Task: estimate the r2SCAN result for Cu2F8HfMn (I-4).
Answer: largest spin moment on one atom 4.650 μB

Task: estimate the PBE result for nickel orthotellurate (R3) (ferromagnetic (10-10) planes stacked antiferromagnetically).
Answer: largest spin moment on one atom 1.682 μB
Experiment gives Ni3TeO6 (R3) an ordered moment of 2.03 μB (for Ni, neutron powder diffraction).